Simulation summary

* hexagonal yttrium manganite in P6_3cm: optB86b-vdW volume 12.3 A^3/atom [experimental value: volume 12.37 Å³/atom (180 K, diffraction)]
* monoclinic BiCsGeS4 in P2_1/c: vdW-DF2 volume 32.2 A^3/atom [experimental value: volume 28.72 Å³/atom (153 K, diffraction)]
* SrSeO4 in P21/c: DFT-PBE volume 15.3 A^3/atom [experimental value: volume 14.52 Å³/atom (diffraction)]
* rhombohedral chromium tribromide: r2SCANh volume 28.2 A^3/atom [experimental value: volume 25.74 Å³/atom (diffraction)]